Computed values

Nb3Ru6InGa2 (Immm); DFT-HSE06; V/N: 14.9 Å³/atom
In4AlGaN6 (Pm), +1% uniaxial strain along [100]; DFT-PBEsol; V/N: 13.9 Å³/atom
ZnO2 (Pa-3); PET-MAD-S 1.6 (machine-learned potential); V/N: 9.7 Å³/atom
monoclinic strontium metavanadate (SrV2O6) (C2/m); PET-MAD-S 1.6 (machine-learned potential); V/N: 13.1 Å³/atom [measured: SrV2O6 (Pnma): volume = 12.49 Å³/atom (diffraction)]
hexagonal-diamond germanium (P6_3/mmc), -3% uniaxial strain along [1-100]; DFT-r2SCAN; V/N: 22.3 Å³/atom [measured: unstrained Ge (Fd-3m): volume = 22.64 Å³/atom (298 K, diffraction)]
cubic TaMo7 (Im-3m); DFT-r2SCAN; V/N: 15.9 Å³/atom
half-Heusler TiCoAs; PET-OMat-S+D3(BJ) (machine-learned potential); V/N: 14.2 Å³/atom
rhombohedral GaBP2 (R3m), -1.5% uniaxial strain along [1-100]; r2SCAN+D3(BJ); V/N: 15.5 Å³/atom
orthorhombic Ti2VSi3 (Amm2), at 8 GPa; mBEEF; V/N: 13.2 Å³/atom
tetragonal ordered Ag2S0.5Se0.5 (P4mm); SCAN+rVV10; V/N: 22.6 Å³/atom
tetragonal silver gallium disulfide, +2.4% uniaxial strain along [110]; DFT-HSE06; V/N: 21.9 Å³/atom [measured: unstrained AgGaS2 (I-42d): volume = 21.30 Å³/atom (diffraction)]
LaSeF (P63mc); DFT-PBEsol; V/N: 23.9 Å³/atom
β-YPS, -0.75% biaxial strain in the (100) plane; DFT-PBEsol; V/N: 12.8 Å³/atom [measured: unstrained Y2Si2O7 (C2/m): volume = 12.91 Å³/atom (100 K, diffraction)]
LaBiAl2O6 (R3); SG4; V/N: 10.8 Å³/atom
TaAl (P4/nmm); DFT-r2SCAN; V/N: 17.2 Å³/atom
AlB2-type yttrium diboride (P6/mmm); TM; V/N: 11.9 Å³/atom [measured: volume = 11.98 Å³/atom (diffraction)]